Computed values

We ran Boltzmann equation in PET-MAD, on a structure that the potential relaxed and DFT didn't on LuNa2O4Tl [P2/c] (temperature: 300) and found that its wave-like tunneling fraction of κL at 300 K from the Boltzmann transport equation with a machine learning potential is 12 %, its fractional four-phonon scattering rate Γ4/Γ_tot of heat-carrying phonons at 300 K from the Boltzmann transport equation (BTE) using an ML interatomic potential is 11 % and its MLIP-BTE mean free path Λ50 at 50% thermal conductivity accumulation at 300 K is 22.0 nm.

When Sr2BiTaO6 [P21/c] is calculated with a calculation of effective masses (r²SCAN on HSE06's structure, without spin-orbit coupling), the depth of the highest opposite-spin valence state below the valence band maximum is 0.00 eV.

We ran PBE+D3, for the best-conducting or the mean polarisation on ClIZr [P3m1] (wavelength: 633, thickness: 10) and found that its lowest plasmon energy for the most conductive or the average polarisation is 2.08 eV.

When Zr3As2S [R-3m] is calculated with r2SCAN meta-GGA, the mass per unit volume is 6.45 g/cm³, the decomposition energy (negative if stable) is 70 meV atom⁻¹, the E_coh is 5.73 eV atom⁻¹ and the DOS at the Fermi level is 0.32 per eV per atom.

When YSeF [Pnma] is calculated with r²SCAN+D4, the calculated bandgap energy is 3.20 eV.

We ran r²SCAN+U on Li2MnO2F [C2/m] and found that its largest atomic magnetic moment is 3.30 μB, its Js is 0.00 T and its E(lowest non-FM order) − E(FM) is -60 meV per magnetic atom.

We ran r2SCAN meta-GGA on dreyerite (bismuth orthovanadate) and found that its maximum eigenvalue of the hole effective-mass tensor is 1.90 mₑ, its energy separation to the next band at the valence band maximum is 0.89 eV, its closest approach in energy of the next band to the lowest conduction band in the vicinity of the CBM is 0.34 eV, its smallest separation ΔE_min to the next band for near-edge hole states is 0.69 eV, its energy separation between the CBM and the opposite-spin conduction band edge is 0.00 eV and its depth of the highest opposite-spin valence state below the valence band maximum is 0.00 eV.

We ran r2SCAN meta-GGA on HgZn3Ge2S8 [C2] and found that its E_form is -0.61 eV atom⁻¹.

When BiInSe2 [P4/mmm] is calculated with r²SCAN+rVV10, the E_form is -0.37 eV atom⁻¹.

When Ti6C3O4 [R-3m] is calculated with r2SCAN meta-GGA, the net magnetization is 0.00 μB per atom.

We ran r2SCAN meta-GGA on strontium metagermanate [P63/mmc] and found that its clamped-ion dielectric permittivity ε(∞) is 3.74, its lowest optical phonon frequency at Γ is -52 cm⁻¹ and its maximum phonon frequency ω_max at Γ (with NAC) is 826 cm⁻¹.

When Ag2FeGaTe4 [P-4m2] (transition: Néel) is calculated with r²SCAN+rVV10 fit to orders, the MFA antiferromagnetic transition temperature T_N by energy-mapping analysis is 1204 K, the θCW (fit to energies of magnetic configurations) is -1332 K, the magnon bandwidth from energy mapping is 163 meV and the magnon velocity vm by energy-mapping analysis is 61.8 km s⁻¹.

When ZnWO4 [P2/c] (temperature: 300) is calculated with Boltzmann equation in PET-MAD, on a structure that the potential relaxed and DFT didn't, the mean phonon thermal conductivity κph at 300 K from the Peierls-Boltzmann equation with a learned interatomic potential is 3.46 W/(m·K), the maximum directional lattice thermal conductivity κ_lat at T = 300 K (BTE with MLIP force constants) is 5.22 W/(m·K), the lowest principal lattice thermal conductivity (LTC) at 300 K from a phonon BTE calculation with a machine learning potential (MLP) is 2.01 W/(m·K), the lattice thermal conductivity anisotropy ratio κ_max/κ_min at 300 K (BTE, machine-learned potential) is 2.60, the isotopically pure mean κL at 300 K (MLIP, BTE) is 3.48 W/(m·K) and the mean ratio of phonon linewidth to phonon frequency at 300 K from the Boltzmann equation with MLIP force constants is 3.3 %. Experimentally, it has a thermal conductivity of 3.17 W/(m K) (along b, 300 K, steady-state longitudinal heat flow).

We ran Boltzmann equation in PET-MAD, on a structure that the potential relaxed and DFT didn't on CsGaS3 [Cc] (temperature: 300) and found that its maximum directional lattice thermal conductivity κ_lat at T = 300 K (BTE with MLIP force constants) is 0.61 W/(m·K), its isotopically pure mean κL at 300 K (MLIP, BTE) is 0.39 W/(m·K) and its fractional four-phonon scattering rate Γ4/Γ_tot of heat-carrying phonons at 300 K from the Boltzmann transport equation (BTE) using an ML interatomic potential is 19 %.

We ran r²SCAN+rVV10 on S4Zr3 [Pm-3m] and found that its volume per atom is 19.6 Å^3/atom.

When TiMoC2 [R-3m] is calculated with r2SCAN meta-GGA, the net magnetization is 0.00 μB per atom.

When BiCuOSe [P4/nmm] is calculated with HSE06 hybrid DFT, the calculated min. direct gap is 1.27 eV, the mass per unit volume is 8.83 g/cm³ and the decomposition energy (negative if stable) is -43 meV atom⁻¹. When it is measured, the density is 8.9 g/cm³ (ZrCuSiAs type, 298 K, theoretical density from lattice parameters).

We ran r2SCAN meta-GGA on LiO8Sb3 [P21/c] and found that its mass per unit volume is 6.11 g/cm³, its decomposition energy (negative if stable) is -58 meV atom⁻¹ and its E_coh is 4.32 eV atom⁻¹.

We ran r2SCAN meta-GGA on Na2SnS3 [C2/c] and found that its net magnetization is 0.00 μB per atom.

We ran HSE06 hybrid DFT on Ag2Cs2Te4Zr [C222] and found that its calculated min. direct gap is 2.37 eV.

We ran r²SCAN+rVV10 on BaBr4In2 [Pmmn] and found that its electron density-of-states effective mass is 1.07 mₑ, its effective electron mass mn* in the direction of lowest mass is 0.23 mₑ, its CB to CB+1 separation ΔE at the CBM k-point is 0.46 eV, its DOS effective mass md* for holes is 1.12 mₑ, its hole effective mass in the lightest direction is 0.21 mₑ and its maximum eigenvalue of the hole effective-mass tensor is 27.28 mₑ.

When WMo2Se4S2 [P3m1] is calculated with r²SCAN+D4, the calculated bandgap energy is 0.74 eV.

We ran r2SCAN meta-GGA on Ga3Y5 [P63/mcm] and found that its majority-minus-minority spin polarisation of the current is -4 %, its min. plasma freq. over all directions is 1.45 eV, its largest principal value of the plasma frequency tensor is 2.17 eV, its ρ × λ is 33.8 10⁻¹⁶ Ω m², its (ρλ)_min (best transport axis) is 21.7 10⁻¹⁶ Ω m² and its ρ × λ (worst-case axis) is 47.0 10⁻¹⁶ Ω m².

We ran HSE06 hybrid DFT on Br2RbTl [P4/mmm] and found that its calculated min. direct gap is 3.47 eV.

When ilmenite-type cadmium metatitanate is calculated with r²SCAN+rVV10, the calculated bandgap energy is 3.52 eV. In the lab, CdTiO3 (R-3) shows a band gap of 3.98 eV (film, 125.07 nm, UV-Vis transmission).

When Be3CaO4 [P-62c] is calculated with r2SCAN meta-GGA, the volume per atom is 9.7 Å^3/atom.

We ran a learned potential, on a structure that the potential relaxed and DFT didn't on Ba8Pd3 [R-3] and found that its MLIP-relaxed volume (no DFT relaxation) is 44.31 Å^3/atom, its MLIP formation energy (MLIP-relaxed structure, no DFT relaxation) is -0.311 eV atom⁻¹ and its energy relative to competing phases from a machine-learning potential, on a geometry optimized with the potential but not with DFT is 44 meV atom⁻¹.

We ran r²SCAN+rVV10 on Br3ClZn [C2/c] and found that its E_form is -0.70 eV atom⁻¹.

When KMo3O9 [C2/m] is calculated with r²SCAN+rVV10, the volume per atom is 11.7 Å^3/atom.

We ran r2SCAN meta-GGA on Li3P2 [I4/mmm] and found that its r2SCAN electron-phonon resistivity at 300 K in the lowest-resistivity direction is 35.61 μΩ cm, its maximum-to-minimum directional resistivity ratio from the r²SCAN functional is 1.27, its phonon-limited resistivity at 77 K from the Ziman formula (r2SCAN) is 6.33 μΩ cm, its temperature coefficient of the phonon-limited resistivity at 300 K in r2SCAN is 0.37 % per K, its Drude mean free time of electrons at 300 K from the r2SCAN functional is 7.6 fs and its Drude plasma frequency calculated with r2SCAN is 4.11 eV.

We ran r2SCAN meta-GGA on CaYPtSi3 [Imm2] and found that its E_form is -0.89 eV atom⁻¹.

We ran r²SCAN+rVV10 on rhombohedral K2Sn2O3 [R-3m] (gap: HSE06, wavelength: 589, thickness: 500) and found that its calculated Kane parameter Ep for the transition across the lowest direct bandgap is 5.31 eV.